When monoclinic ScBiO4 (space group C2/c) is calculated with DFT-PBEsol, the calculated bandgap is 0.8 eV.
We ran r²SCAN-L on In3GaP2As2 (space group Amm2) (+3.38% shear strain between [100] and [010]) and found that its calculated bandgap is 0.2 eV.
When tetragonal ordered In0.2Ga0.8P (space group I-4m2) is calculated with r²SCAN+SOC, the calculated bandgap is 1.7 eV.
We ran DFT-HSE06 on CsAg3Se2 (space group P-3m1) and found that its calculated bandgap is 2.8 eV.
We ran rMS-RPBEl on cubic Cu7Al (space group Fm-3m) and found that its calculated bandgap is 0.0 eV.
We ran DFT-HSE06 on orthorhombic Li2CdGeSe2Te2 (space group Fmm2) ((010) biaxial strain, ε = +2%) and found that its calculated bandgap is 1.4 eV.
When monoclinic Bi2Te2O7 (space group C2/m) is calculated with DD-r²SCANH+SOC, the calculated bandgap is 4.3 eV.
When trigonal TiHf2O6 (space group P-31m) is calculated with DFT-PBEsol, the calculated bandgap is 2.3 eV.
When rhombohedral Ga6AlP3Bi4 (space group R3m) is calculated with DFT (LDA), the calculated bandgap is 0.0 eV.
We ran DFT-r2SCAN on ilmenite-type calcium metastannate ((0001) biaxial strain, ε = -1%) and found that its calculated bandgap is 3.9 eV. Experiment gives unstrained CaSnO3 (R-3) a band gap of 4.4 eV (powder, optical absorption).
We ran DFT-HSE06 on rhombohedral ordered Sr0.5Ca0.5Te (space group R-3m) and found that its calculated bandgap is 2.4 eV.
We ran DFT-PBEsol on monoclinic YHOSe (space group P2_1/m) (-4.5% (001) biaxial strain, out-of-plane dimension fixed) and found that its calculated bandgap is 1.8 eV.
We ran HSEsol on TaNbCu3Al3 (space group P4mm) and found that its calculated bandgap is 0.0 eV.
We ran HISS on rhombohedral LiY4Zn2Al (space group R-3m) and found that its calculated bandgap is 0.0 eV.
When CrB-type scandium monosilicide (space group Cmcm) is calculated with OFR2, the calculated bandgap is 0.0 eV. In the lab, it shows a band gap of 0 eV (metallic, no gap).
When cubic Au3Rh (space group Pm-3m) is calculated with DFT-HSE06, the calculated bandgap is 0.0 eV.
We ran SCAN on tetragonal Rh2Cu (space group I4/mmm) and found that its calculated bandgap is 0.0 eV.
When trigonal CaScAu2Ga2 (space group P-3m1) (under an applied pressure of 4 GPa) is calculated with vdW-DF3-opt1, the calculated bandgap is 0.0 eV.
We ran DD-PBE0 on MgCd7SSe7 (space group P3m1) (-0.5% biaxial strain in the (0001) plane) and found that its calculated bandgap is 1.8 eV.
When monoclinic nitrogen(IV) oxide (under an applied pressure of 4 GPa) is calculated with DD-RSH-CAM, the calculated bandgap is 6.5 eV.
When rhombohedral HfSTe (space group R-3m) is calculated with HSE06+D3(BJ) (remark: doubtful: the gap is so narrow that the bands may be crossed or inverted), the calculated bandgap is 0.1 eV.
We ran GLLB-SC on tetragonal Li2PbGeS4 (space group I-42m) and found that its calculated bandgap is 3.9 eV. When it is measured, the band gap is 2.41 eV (tetragonal).
When tetragonal HfNi2Si2 (space group I4/mmm) (under an applied pressure of 10 GPa) is calculated with HSEsol, the calculated bandgap is 0.0 eV.
When orthorhombic TiSnO4 (space group Cmmm) is calculated with r²SCAN+D3(BJ)-ATM, the calculated bandgap is 2.2 eV.